Calculated properties

Formula, Space group, Case, Method, Remark, Result, expt.
monoclinic MgZn2O3, "Cm, No. 8", +1% uniaxial strain along [010], DFT (PBE), -, largest Zn–ligand distance in the first coordination shell 2.024 angstrom; mean strain normal to the load axis -0.356 %, -
hexagonal Li3Bi, "P63/mmc, No. 194", +1.6% uniaxial strain along [11-20], vdW-DF-C09, -, cell volume per atom 22 Å3/atom, -
trigonal Nb2CN, "P-3m1, No. 164", +1% biaxial strain in the (0001) plane, PET-OMat-S (machine-learned potential), -, cell volume per atom 11 Å3/atom, -
monoclinic Cs3KAg2As2, "Pm, No. 6", -, DFT (PBE), -, ΔH_f -0.4 eV/atom, -
monoclinic Mg5HgSTe5, "Cm, No. 8", -, DFT (PBEsol), -, average nearest-neighbor distance at the 4-coordinate Mg site 2.730 angstrom, -
trigonal Mg3HgSeSTe2, "P3m1, No. 156", -, DFT (PBEsol), -, ΔH_f -0.8 eV/atom, -
tetragonal Rb2CaH4, "I4/mmm, No. 139", -, r2SCAN meta-GGA, -, electron band mass 0.78 m_0, -
tetragonal In2GaSb3, "I-4m2, No. 119", +2% biaxial strain in the (001) plane, PET-OMat-S (machine-learned potential), -, cell volume per atom 35 Å3/atom, -
hexagonal Ca6MnN5, "P63/mcm, No. 193", spins ferromagnetic, DFT (PBE), -, largest on-site spin moment 1.708 μB, -
monoclinic HfSi3O8, "P2, No. 3", "+1.5% biaxial strain in the (001) plane, other dimensions held", HSE06@PBE, -, calculated minimum direct energy gap 6.348 eV, -
orthorhombic CrSbO4, "Cmcm, No. 63", -, AM05, not the ground state, largest on-site spin moment 2.306 μB, -
rhombohedral LaLuO3, "R-3c, No. 167", -, MACE-MPA-0 (machine-learned potential), without LO-TO splitting, top zone-centre optical mode 633 cm-1, -
rhombohedral GdSmFe4Co13, "R3m, No. 160", -, PBE+U, -, lattice parameter along the a axis 8.364 angstrom; lattice constant c 12.24 angstrom, -
C, -, 2D sheet, PBE+D3(BJ), -, WF 4.2 eV, -
rock-salt CrN, Fm-3m, -, PET-OMat-S (machine-learned potential), not the ground state; without LO-TO splitting, top zone-centre optical mode 187 cm-1, "CrN (Fm-3m): highest zone-centre phonon 403 cm⁻¹ (film, 300 K, far-infrared ellipsometry)"
rhombohedral GeMnO3, "R-3, No. 148", on the lattice of GeTiO3, rev-vdW-DF2, -, largest on-site spin moment 2.725 μB, "unstrained GeMnO3 (orthopyroxene (enstatite type), Pbca): ordered moment 4.27 μB (for Mn, 1.1 K, second Mn sublattice, neutron diffraction)"